Calculated properties

formula & space group & system & method & remark & result & measured \\
\hline
Sc4SiGeS2 & P2/m & - & AM05 & - & enthalpy of formation -1.37 eV per atom & - \\
orthorhombic CuCoTi & Cmcm & - & MACE-MPA-0 (machine-learned potential) & - & G$_{VRH}$ 43.44 GPa; Young's modulus (Voigt–Reuss–Hill average) 118.7 GPa; Hill-averaged Poisson ratio 0.367; isotropic aggregate V$_P$ 5.297 km/s; transverse sound velocity v$_t$ of the polycrystalline aggregate 2.431 km/s; θ$_D$^el 348.4 K & - \\
MnP-type tungsten phosphide & - & +0.75% [010] uniaxial strain & DFT-r2SCAN & - & lattice constant a 5.731 angstrom; b lattice parameter 3.294 angstrom; unit-cell parameter c 6.194 angstrom; theoretical density 12.20 g/cm³; mean distance to the closest neighbouring atom 2.460 angstrom; smallest first-neighbour distance of tungsten 2.460 angstrom & WP (MnP-type orthorhombic, Pnma): a = 5.722, b = 3.243, c = 6.211 Å (300 K, Pnma setting, powder X-ray diffraction, on the paper's own axes); unstrained WP (Pnma): density = 12.365 g/cm³ (X-ray) \\
cubic ZnUBa$_2$O$_6$ & Fm$\bar{3}$m & (001) in-plane biaxial strain of +4.5%, no out-of-plane cell relaxation & DFT-r2SCAN & - & lowest q = 0 optical phonon frequency ν$_{opt}$ (minus sign if imaginary) -51.36 1/cm; ε$_∞$ (isotropic average) 4.378; direction-averaged n(0) 2.092 & - \\
rhombohedral RhMgCa$_2$O$_6$ & R$\bar{3}$ & -1.2% equibiaxial strain in (0001) & DFT-r2SCAN & not the ground state & perpendicular strain ε$_⊥$ along the (0001) normal 1.001 % & - \\
hexagonal Bi$_2$AlLa & P6/mmm & - & DFT-r2SCAN & doubtful & electronic DOS in a window of about ±0.4 eV centered on the Fermi energy 0.244 states/eV per atom & - \\
Zr3Pd2NiAl3 & P-62m & -0.5% uniaxial strain along [11-20] & DFT-PBEsol & - & electronic DOS in a window of about ±0.2 eV centered on the Fermi energy 0.477 states/eV per atom; E$_{strained}$ − E$_{unstrained}$ 0.259 meV atom⁻¹; σ (uniaxial, tension positive) -0.665 GPa & - \\
MgMnRhPt & F-43m & - & DFT-PBEsol & - & enthalpy of formation -0.41 eV per atom & - \\
cubic RhMo$_3$ & Pm$\bar{3}$n & - & PET-OMAD-S (machine-learned potential) & - & lowest q = 0 optical phonon frequency ν$_{opt}$ (minus sign if imaginary) 103.9 1/cm & - \\
cubic Cu$_3$Pt & Pm$\bar{3}$m & - & DFT-r2SCAN & doubtful & average v$_F$ 5.547 10⁵ m/s & - \\
Pt5PdSe12 & C2/m & - & r²SCAN+D3(BJ) & - & atomic volume 21.7 Å3/atom & - \\
orthorhombic Nb$_2$SrO$_5$ & Cmmm & - & PBEsol+DMFT & - & largest long-lived d-shell local moment in the paramagnetic state 0.056 μ_B; instantaneous d-shell moment (maximum over sites) 1.450 μ_B; effective mass enhancement 1.107 & - \\
monoclinic Ni$_3$Pt$_2$Co$_2$ & Cm & - & SevenNet-l3i5 (machine-learned potential) & - & atomic volume 12.2 Å3/atom & - \\
trigonal Al$_4$In$_2$P$_3$Sb$_3$ & P3m1 & - & PET-MAD-S 1.6 (machine-learned potential) & - & atomic volume 26.4 Å3/atom & - \\
Hg3MgS2Se2 & Cmm2 & - & HLE17 & - & computed direct band gap 0.868 eV & - \\
rhombohedral MoLi$_6$O$_6$ & R$\bar{3}$ & - & DFT (LDA) & - & average electron effective mass 1.76 m₀ & - \\